Simulation summary

Tm2Pd2In (P4/mbm, no. 127)
functional: DFT (r2SCAN)
formation energy from the elements: -0.9 eV/atom

LaNiGeN (P4/nmm, no. 129), (100)-oriented surface, slab thickness = 3.8 Å
functional: DFT-PBEsol
specific surface energy: 1.2 J/m²

V5MnSi2 (P-4m2, no. 115)
functional: DFT (r2SCAN)
average volume per atom: 12 Å^3/atom

Ag2Cu3 (R-3m), (10-11) surface, 9.4 Å film
functional: hybrid DFT (HSE06)
D(E) averaged from about 0.2 eV below to about 0.2 eV above E_F: 0.249 states/eV per atom

MgTaRh2 (I4/mmm, no. 139), Va_Ta×, 32 atoms/cell
functional: DFT (r2SCAN)
mean outward displacement of first-shell atoms from the defect site: -0.001 Å
greatest distance moved by any host atom: 0.184 Å

TaNb2Co9 (R-3m), (0001) surface, 6.2 Å film
functional: DFT (r2SCAN)
remark: doubtful
electron work function: 4.9 eV

Cd4ZnTe5 (Cm), (010) surface, 6.8 Å film
functional: hybrid DFT (HSE06)
calculated bandgap: 2.3 eV
experiment: Cd0.8Zn0.2Te (alloy, F-43m): optical gap = 1.57 eV (300 K, transmission cut-on energy, optical transmission)

3R-MoS2 (R3m)
functional: DFT (r2SCAN)
calculated largest E_g near the Fermi energy: 1.004 eV
calculated HOMO-LUMO energy gap ΔE_HL: 1.004 eV

Co2PtNi2 (R-3m, no. 166)
functional: DFT-PBEsol
polycrystalline shear wave velocity: 3.081 km/s
elastic-constant Debye temperature T_D: 451.3 K

Ni2ZrGe2 (P4/nmm), (100) surface, 7.6 Å film
functional: DFT (r2SCAN)
electron work function: 4.2 eV

Sc3RhGa2 (P4/mmm, no. 123), (110)-oriented surface, slab thickness = 4.6 Å
functional: r2SCAN+D3(BJ)-ATM
electron work function: 3.8 eV

Pt5NiGeSi2 (I-4m2, no. 119), (100)-oriented surface, slab thickness = 5.8 Å
functional: PET-OMat-S (machine-learned potential)
remark: doubtful: the cell's symmetry or starting geometry may have kept it from a lower structure
specific surface energy: 1.3 J/m²

GaAl5 (P-3m1), Ge substituting for Ga, 1 in 4
functional: DFT (r2SCAN)
ΔE_sub: 0.5 eV

SrPdAgSi2 (I-4m2)
functional: DFT (r2SCAN)
D(E) averaged from about 0.2 eV below to about 0.2 eV above E_F: 0.401 states/eV per atom

PbGe4O9 (C2, no. 5), Va_O× (site 5 of 5), 28 atoms/cell
functional: DFT (r2SCAN)
calculated largest E_g near the Fermi energy: 2.917 eV
calculated HOMO-LUMO energy gap ΔE_HL: 2.917 eV

LaPd2Au (Pmma), (001) surface, 20.5 Å film
functional: HISS
remark: doubtful: it includes the strain energy of another functional's geometry
specific surface energy: 1.0 J/m²

W2Mo3S6Se4 (Cm), sheet, 2 layers
functional: HISS+SOC
E_vac − E_CBM: 4.1 eV

Mg3Y3AgZn2 (P-62m), (10-10) surface, 12.9 Å film
functional: DFT-PBEsol
D(E) averaged from about 0.2 eV below to about 0.2 eV above E_F: 1.083 states/eV per atom

beta-Ge3N4, Ni_Ge, substituted fraction x = 1/18
functional: vdW-DF-cx
remark: doubtful: the moment doesn't fit the electron count, so bands are partly filled on this k-mesh
total spin magnetic moment of the cell: 3.694 Bohr magnetons
highest spin moment of any atom: 1.690 Bohr magnetons

Nb2VCN2 (Pm, no. 6)
functional: HSE12s
D(E) averaged from about 0.4 eV below to about 0.4 eV above E_F: 0.375 states/eV per atom

Th3P4-type Np3As4
functional: DFT-PBEsol
D(E) averaged from about 0.4 eV below to about 0.4 eV above E_F: 2.451 states/eV per atom
DOS spin polarization near E_F: 87.01 %
highest spin moment of any atom: 2.943 Bohr magnetons
experiment: ordered moment = 1.74 μB (Th3P4 type, for Np)

anticotunnite Li2O, Re_Li (3-fold site), dopant: Re, 3.12%
functional: hybrid DFT (HSE06)
calculated largest E_g near the Fermi energy: 3.438 eV
calculated HOMO-LUMO energy gap ΔE_HL: 2.810 eV
experiment: undoped Li2O (Fm-3m): optical gap = 6.6 eV (optical absorption)

AgCu7 (P4/mmm, no. 123), (110)-oriented surface, slab thickness = 9.2 Å
functional: DFT (LDA)
electron work function: 4.6 eV

ordered Ge2.5Si1.5C (Imm2, no. 44), (100)-oriented surface, slab thickness = 5.4 Å
functional: DFT (r2SCAN)
remark: doubtful: the cells may differ in a second way, such as a distortion that only some of them made, so their differences needn't come from the stated change
electron work function: 4.8 eV